formula, symmetry, case, theory, remark, result, experiment
lithium hexafluoromanganate(IV) (Li₂MnF₆), P3̄1m, -, GGA-PBEsol, -, ΔHf -2.67 eV per atom, -
Ba₂BiNbO₆, Amm2, -, r2SCAN meta-GGA, doubtful, conduction-band effective mass 3.77 m₀, -
LaIrSi₃, I4mm, -, RPBE, -, ΔHf -0.81 eV per atom, -
TaMoS₄, P6̄m2, -1% biaxial strain in the (0001) plane, PBE+D3(BJ), -, V/N 17.7 Å^3/atom, -
SnGeS₂, Cmc2₁, -, HSE06@PBE, -, computed band gap Eg 1.28 eV, -
marcasite-type osmium diphosphide, -, -0.8% uniaxial strain along [010], CHGNet 0.3.0+D3(BJ) (machine-learned potential), -, strain energy per atom 0.314 meV/atom; longitudinal stress in uniaxial tension (+) or compression (−) -0.928 GPa, -
TaSbO5, I4mm, at 7.5 GPa, PET-OMat-S (machine-learned potential), -, V/N 17.7 Å^3/atom, -
Ca₃AsF₃, Pm3̄m, -, PET-MAD-S 1.6 (machine-learned potential), -, G_Hill 33.30 GPa; Hill-averaged Young's modulus 80.13 GPa; single-crystal elastic constant C11 103.0 GPa; single-crystal elastic constant C12 16.01 GPa; single-crystal elastic constant C44 27.83 GPa; ν (Hill average) 0.203, -
ZrNCl, R-3m, -1.5% biaxial strain in the (0001) plane, DFT-LDA, -, V/N 16.2 Å^3/atom, unstrained ZrNCl (R-3m): volume = 17.29 Å³/atom (diffraction)
Sc₃AlN₄, P4/mmm, -, SevenNet-0 (machine-learned potential), -, G_Hill 123.4 GPa; Hill-averaged Young's modulus 311.4 GPa; single-crystal elastic constant C11 399.0 GPa; single-crystal elastic constant C12 131.9 GPa; single-crystal elastic constant C13 136.2 GPa; single-crystal elastic constant C33 353.4 GPa, -
Hg₃S₂Se, I4̄m2, on the lattice of Cd3S2Se, DFT-LDA, doubtful, single-crystal elastic constant C44 20.66 GPa; ν (Hill average) 0.408; polycrystalline longitudinal elastic wave velocity vl 3.250 km s⁻¹; S-wave velocity of the polycrystalline material 1.283 km s⁻¹; Debye temperature ΘD from the average sound velocity 147.2 K, -
CeB6, Pm-3m, -, GGA-PBEsol, -, lowest optical phonon frequency at Γ (imaginary shown as negative) 178.0 cm⁻¹, -